We ran r2SCAN meta-GGA on the Sr-Ca-Ni compound Sr<sub>2</sub>Ca<sub>2</sub>Ni<sub>13</sub> (R-3m, no. 166) and found that its formation energy per atom is -0.01 eV atom⁻¹.

We ran r2SCAN meta-GGA on the ordered Hg<sub>0.5</sub>Zn<sub>0.5</sub>O(11-20) surface (R-3m, no. 166) and found that its E<sub>surf</sub> is 0.53 J m⁻².

We ran r2SCAN meta-GGA on Li<sub>17</sub>GdTa<sub>18</sub>CO<sub>35</sub> (Cm, no. 8) and found that its modulus of elasticity in shear is 112 GPa and its Young's modulus E is 276 GPa.

When KCuZnTiS<sub>4</sub> (Ama2, no. 40) is calculated with r2SCAN meta-GGA, the bulk modulus B is 23 GPa.

We ran r2SCAN+U on the bismuth nickel oxide Bi<sub>2</sub>NiO<sub>6</sub> (P4<sub>2</sub>/mnm, no. 136) and found that its modulus of elasticity in shear is 67 GPa and its Young's modulus E is 175 GPa.

When GeS2 (I-42d) is calculated with HSE06 hybrid DFT, the calculated minimum direct energy gap is 3.83 eV and the calculated E<sub>g</sub>^SOC is 3.69 eV. Experimentally, GeS2 (phase not stated) has a band gap of 3.4 eV.

We ran DFT (PBEsol) on the tantalum niobium sulfide TaNb<sub>4</sub>S<sub>4</sub> (I4/m, no. 87) and found that its net spin moment is 0.00 μB/atom.

We ran HSE06 hybrid DFT on CaMgInSiAs (P3m1, no. 156) and found that its calculated minimum direct energy gap is 1.18 eV.

We ran r2SCAN+rVV10 on BaCd<sub>4</sub>Al<sub>12</sub>Se<sub>9</sub>S<sub>12</sub> (Cm, no. 8) and found that its bulk modulus B is 34 GPa.

When KTaTeO<sub>6</sub> (Imma, no. 74) is calculated with HSE06 hybrid DFT, the calculated E<sub>g</sub> is 4.25 eV.

We ran r2SCAN+rVV10 on AlNbTe<sub>2</sub>I<sub>5</sub> (C2/m, no. 12) and found that its average volume per atom is 38.3 Å^3/atom.

We ran r2SCAN meta-GGA on the TlV<sub>8</sub>Se<sub>14</sub>S<sub>2</sub>(001) surface (P2/m, no. 10) and found that its E<sub>surf</sub> is 0.04 J m⁻².

We ran r2SCAN+rVV10 on NiAs-type titanium monoantimonide (P6<sub>3</sub>/mmc, no. 194) and found that its bulk modulus B is 98 GPa.

When the (100) facet of bismuth indium telluride BiIn<sub>2</sub>Te<sub>4</sub> (I4/m, no. 87) is calculated with RPBE (remark: relaxed again to an a axis 9% longer than its try's), the E<sub>ads</sub>(O) from RPBE is 1.14 eV, the adsorption energy of CO calculated with the RPBE functional is -0.05 eV and the RPBE adsorption energy difference ΔE_O − ΔE_CO is 1.19 eV.

When Li<sub>3</sub>Ag<sub>4</sub>CuCd<sub>4</sub>In<sub>8</sub>S<sub>20</sub> (I-4, no. 82) is calculated with r2SCAN meta-GGA, the calculated density is 4.38 g/cm³, the energy above the lowest-energy combination of other phases is 26 meV per atom and the cohesive energy (E<sub>coh</sub>) is 3.34 eV atom⁻¹.

We ran r2SCAN meta-GGA on CaMgCd2Te4 (I-4) and found that its modulus of elasticity in shear is 9.2 GPa and its Young's modulus E is 25.4 GPa.

We ran r2SCAN meta-GGA on langasite (La<sub>3</sub>Ga<sub>5</sub>SiO<sub>14</sub>) (P3, no. 143) and found that its net spin moment is 0.00 μB/atom.

When Ta48Ge15Sb (P1) is calculated with DFT (PBEsol), the average volume per atom is 17.1 Å^3/atom.

When K3Sr5Sm4AsS11 (Pmma) is calculated with r2SCAN+rVV10 (remark: 4f moments left out), the net spin moment is 0.00 μB/atom.

We ran r2SCAN meta-GGA on Ba2ZnS3 (Pnma) and found that its average volume per atom is 26.9 Å^3/atom. When Ba2ZnS3 (Pnma) is measured, the volume is 26.74 Å³/atom (diffraction).

When CuCd<sub>26</sub>Se<sub>26</sub>At (F-43m, no. 216) is calculated with HSEsol, the average volume per atom is 28.0 Å^3/atom.

We ran r2SCAN+U on the potassium copper chromium fluoride K<sub>2</sub>CuCrF<sub>6</sub> (Fm-3m, no. 225) and found that its bulk modulus B is 69 GPa.

When the (100) surface of SrSiN2 (P21/c) is calculated with band alignment in G0W0 (on r2SCAN's bands), the G0W0 ionization potential of the most stable surface is 3.33 eV and the EA (G0W0) is -1.25 eV.

When the palladium titanium oxide PdTi<sub>2</sub>O<sub>6</sub> (P4<sub>2</sub>/mnm, no. 136) is calculated with r2SCAN meta-GGA, the formation energy per atom is -2.34 eV atom⁻¹.